Mg4ZnO5 (R3m, No. 160) by HSE06 → calculated smallest direct gap 3.850 eV
HfSn2S6 (P-3m1) by DSH → calculated smallest direct gap 2.843 eV
CsRbLi2Se2 (P4mm, No. 99) by r²SCAN+D3(BJ)-ATM → calculated smallest direct gap 3.080 eV
ScGaAlN3 (I4mm, No. 107), ε_[001] = +1.6%, uniaxial by HSE06 → calculated smallest direct gap 2.001 eV
ZrSSe (P3m1), +2% biaxial strain in the (0001) plane by HSE12s → calculated smallest direct gap 2.019 eV
trititanium tetranitride (R-3m, No. 166) by SCAN0 → calculated smallest direct gap 1.477 eV
ScAl4P3Se3 (Pmm2, No. 25) by HSE06 → calculated smallest direct gap 1.350 eV
CdSiGeO5 (C2/c, No. 15) by LDA → calculated smallest direct gap 2.130 eV
monoclinic Cu2GeS3 (Cc), +0.8% uniaxial strain along [001] by HISS → calculated smallest direct gap 1.972 eV, energy relative to the unstrained cell 0.390 meV/atom, uniaxial stress, positive in tension 0.860 GPa [experimental value: unstrained Cu2GeS3 (Cc): band gap = 1.59 eV (exciton photoluminescence)]
SrSbBiO6 (P312), +1.5% uniaxial strain along [11-20] by HSE06 → calculated smallest direct gap 3.368 eV
rock-salt lead monoselenide by HSE06 → calculated smallest direct gap 0.788 eV [experimental value: smallest direct gap = 0.29 eV (rocksalt, 300 K)]
ditin trioxide (C2/m, No. 12) by HSE06+D3(BJ) → calculated smallest direct gap 2.521 eV
CdHg3Te4 (I-42m) by r²SCAN0 → calculated smallest direct gap 1.007 eV
Rb2Ag2SeTe (P-6m2, No. 187) by r²SCAN0 → calculated smallest direct gap 1.660 eV
AuSiAs (R3m, No. 160) by HSE06 → calculated smallest direct gap 1.999 eV
MgThBr6 (C2/m, No. 12) by DD-RSH-CAM → calculated smallest direct gap 5.892 eV
Be2HgZnSe4 (Cm) by HSE06 → calculated smallest direct gap 2.068 eV
SnGeSTe (R3m), +1.6% biaxial strain in the (0001) plane by GW (G0W0@HSE06) (remark: doubtful: the gap is so narrow that the bands may be crossed or inverted) → calculated smallest direct gap 0.110 eV
SrAuO2 (C2/m, No. 12) by PBEsol → calculated smallest direct gap 1.756 eV
In3P2As (Imm2, No. 44) by HSE06 → calculated smallest direct gap 1.131 eV
BaCaOTe (P6_3mc, No. 186) by HSE06 → calculated smallest direct gap 3.090 eV, hole mass (harmonic mean over directions) 0.821 m_e, shear modulus (Hill average) 15.63 GPa, Young's modulus (Hill average) 41.29 GPa, elastic constant C11 52.76 GPa, elastic constant C12 29.89 GPa
rubidium hexafluorotantalate(V) (Fm-3m, No. 225), ε_[111] = +2%, uniaxial by GW (G0W0@r²SCAN) → calculated smallest direct gap 11.42 eV
RbKH2I4 (I222, No. 23) by HSE06 → calculated smallest direct gap 4.691 eV, shear modulus (Hill average) 4.33 GPa, Young's modulus (Hill average) 11.14 GPa, Poisson's ratio (Hill average) 0.285, longitudinal speed of sound in a polycrystal 2.038 km/s, transverse speed of sound in a polycrystal 1.117 km/s
Ti2N2O (I4/mmm, No. 139), lattice fixed to that of Zr2N2O by CAM-B3LYP → calculated smallest direct gap 5.005 eV